compound	symmetry	system	functional	remark	result	experiment
cubic Li2AuSb	#216	-	r²SCAN	-	D(E) averaged from about 0.4 eV below to about 0.4 eV above EF 0.070 states/eV per atom	-
triclinic Li3AgH4Se2S2	#1	superlattice, 1/1 stacking	PET-OMat-S (machine-learned potential)	-	incompressibility 21 GPa	-
hexagonal cesium manganese tribromide (CsMnBr3)	#194	-	r2SCAN+rVV10	not the ground state	net spin moment 1.00 Bohr magnetons per atom	-
Te2As2S	-	freestanding sheet, parallel bilayer, Te-on-Te stacking	r2SCAN+D3(BJ)	-	interlayer binding energy of the bilayer 0.231 J m-2	-
rhombohedral AcHFI	#160	-	LMBJ	-	CBM effective mass 1.14 m₀	-
rutile germania	-	-	HSE	-	lattice constant a 4.407 Å; unit-cell parameter c 2.864 Å; volumetric mass density 6.247 g/cm3; mean NN distance 1.873 Å; avg. distance from Ge to its 6 NNs 1.885 Å	a = 4.396 Å (298 K, X-ray powder diffraction), density = 6.24 g/cm³ (tetragonal)
tetragonal Fe2Co4AlGa	#123	superlattice, 1/1 stacking	MACE-MPA-0 (machine-learned potential)	-	isotropic shear modulus μ (Hill approximation) 97.15 GPa; VRH Young's modulus 253.2 GPa; Poisson's ratio from the Hill-averaged bulk and shear moduli 0.303; polycrystalline longitudinal elastic wave velocity vl 6.621 km/s; vt (polycrystal) 3.519 km/s; θD^el 515.0 K	-
rhombohedral ordered Ba0.5Sr0.5Ni3	#166	superlattice, 2/2 stacking	PET-OMat-S (machine-learned potential)	-	cell volume per atom 18.9 Å^3/atom	-
orthorhombic Hf2TiN	#65	-	HSE	-	computed E_gap 0.00 eV	-
SnAsSe3	-	freestanding sheet, 2L, θ = 0°, Se aligned over a deeper Se atom	r2SCAN+D3(BJ)	-	D(E) averaged from about 0.2 eV below to about 0.2 eV above EF 0.497 states/eV per atom; interlayer binding energy of the bilayer 0.336 J m-2	-
tetragonal Mn2C	#140	-	GGA-PBEsol	-	ΔEf 0.02 eV/atom	-
cubic triniobium tin	-	-	r2SCAN+D3(BJ)-ATM	-	ΔEf -0.24 eV/atom	NbSn0.3333 (alloy, Pm-3n): formation enthalpy = -21.59 kJ/mol (298 K, Knudsen effusion mass spectrometry at high temperature)
tetragonal niobium arsenide (NbAs)	#109	-	RPA@r2SCAN	-	ΔEf -0.78 eV/atom	-
VSe2H	-	freestanding sheet, parallel bilayer, Se-on-Se stacking	r²SCAN	-	computed E_gap 1.50 eV	-
InSb2Se	-	freestanding sheet, 2L, parallel, top-layer Sb over bottom-layer In	HSE06+D3(BJ)	-	D(E) averaged from about 0.2 eV below to about 0.2 eV above EF 0.354 states/eV per atom	-
tetragonal Rh8CuNi	#129	superlattice, 2/2 stacking	MACE-MPA-0 (machine-learned potential)	-	ΔEf 0.03 eV/atom	-
Nb2Co3Si Laves phase	-	-	WC	doubtful: it includes the strain energy of another functional's geometry	ΔEf -0.51 eV/atom	-
monoclinic Ba4AgAuO4F2	#12	-	HSE	-	computed E_gap 3.78 eV	-
orthorhombic ZrPtSi2	#63	-	LDA	-	D(E) averaged from about 0.4 eV below to about 0.4 eV above EF 0.255 states/eV per atom	-
hexagonal NbTaAl	#194	-	r²SCAN	-	lattice constant a 4.656 Å; unit-cell parameter c 5.454 Å; volumetric mass density 9.757 g/cm3; mean NN distance 2.701 Å; avg. distance from Al to its 11 NNs 2.873 Å	-
rutile NbO2	P42/mnm	-	LDA	-	computed E_gap 0.00 eV	NbO2 (I41/a): band gap = 0.88 eV
tetragonal PbSeS	#125	superlattice, 2/2 stacking	GGA-PBEsol	-	cell volume per atom 24.6 Å^3/atom	-
GdIr3C	Pm-3m	-	PET-OMat-S (machine-learned potential)	-	cell volume per atom 15.0 Å^3/atom	-
rhombohedral CdZn5Se3S3	#146	superlattice, 2/2 stacking	LDA	doubtful: it includes the strain energy of another functional's geometry	ΔEf -0.68 eV/atom	-